When hexagonal lanthanum fluorosulfide (LaSF) [No. 194] is calculated with PBEsol, the computed smallest valence-to-conduction band gap at the same k-point is 1.754 eV. In experiments on LaSF (P4/nmm), the optical gap is 2.8 eV (at an unstated temperature).
When Cd2Nb2O7 [C2/m] (on the lattice of Ca2Nb2O7) is calculated with HSE06+BSE, the Eb^exc of the direct-exciton ground state is 0.934 eV, the photon energy of the first optically allowed exciton resonance is 3.944 eV and the n(589 nm) with excitonic effects is 2.079.
We ran r2SCAN on tetragonal Mo₅Nb₄Ti [No. 123] and found that its enthalpy of formation is -0.1 eV per atom.
We ran SevenNet-l3i5 (machine-learned potential) on CaInSbSe [R3m] and found that its isotropic shear modulus μ (Hill approximation) is 3.50 GPa, its VRH-averaged elastic modulus E is 10.12 GPa, its elastic constant C11 is 43.71 GPa, its elastic constant C12 is 24.87 GPa, its elastic constant C13 is 22.45 GPa and its elastic constant C33 is 45.22 GPa.
We ran SevenNet-l3i5 (machine-learned potential) on rhombohedral Bi₆O₈S [No. 148] and found that its lowest q = 0 optical phonon frequency ν_opt (minus sign if imaginary) is 11.42 1/cm.
We ran r2SCAN on monoclinic Ca₅SeTe₄ [No. 12] and found that its mass density is 4.191 g/cm3, its ⟨dNN⟩ is 3.105 Å, its lattice constant a is 14.79 Å, its length of lattice vector b is 4.452 Å, its unit-cell edge length c is 10.93 Å and its β (conventional cell) is 119.5 deg.
We ran r2SCAN on tetragonal CuIn₄Pd₅ [No. 123] and found that its N(E) within ~0.2 eV of EF is 0.351 states/eV per atom.
We ran PBEsol on trigonal CoFe₃MnPd [No. 156] and found that its mass density is 8.993 g/cm3, its ⟨dNN⟩ is 2.424 Å, its lattice constant a is 4.044 Å, its unit-cell edge length c is 5.057 Å and its average of the 11 shortest interatomic distances from the Mn site is 2.587 Å.
When orthorhombic scandium oxyfluoride (ScOF) [No. 59] is calculated with rev-vdW-DF2, the atomic volume is 12 Å³/atom. In the lab, ScOF (P21/c) shows a volume of 11.46 Å³/atom (diffraction).
When tetragonal InIrRhTi [No. 119] is calculated with LDA, the N(E) within ~0.2 eV of EF is 0.308 states/eV per atom and the avg. Fermi velocity vF is 6.074 10⁵ m/s.
When trigonal HgMg₂S₄Zn [No. 156] is calculated with PBEsol, the atomic volume is 22 Å³/atom.
When 1T-PdSe2 [P-3m1] (+2% uniaxial strain along [1-100]) is calculated with WC, the N(E) within ~0.2 eV of EF is 0.420 states/eV per atom, the avg. Fermi velocity vF is 5.732 10⁵ m/s, the total energy per atom referenced to zero strain is 2.260 meV per atom and the uniaxial stress (tension positive) is 1.730 GPa.
We ran HSE06 on monoclinic Al₂As₃Na₂ [No. 14] (-2.4% isotropic strain within the (010) plane) and found that its lattice constant a is 12.81 Å, its length of lattice vector b is 6.808 Å, its unit-cell edge length c is 14.13 Å, its mass density is 3.502 g/cm3, its ⟨dNN⟩ is 2.582 Å and its shortest center-to-vertex distance in the Al coordination polyhedron is 2.440 Å. Measurements on Al2As3Na2 (P21/c) find a = 13.114, b = 6.71, c = 14.448 Å (diffraction structure determination, on the paper's own axes).
We ran r2SCAN on trigonal Fe₃Ir₂Ni₅ [No. 156] (constrained to the Fe₃Co₂Ni₅ lattice) and found that its N(E) within ~0.2 eV of EF is 0.936 states/eV per atom, its spin polarization P close to the Fermi level is -31.32 % and its maximum spin magnetic moment on a single atom is 2.675 Bohr magnetons.
When Mo2IrCo [P4/mmm] is calculated with r2SCAN, the atomic volume is 14 Å³/atom.
We ran r2SCAN on Y2CrMoCSi2 [Cm] and found that its enthalpy of formation is -0.6 eV per atom.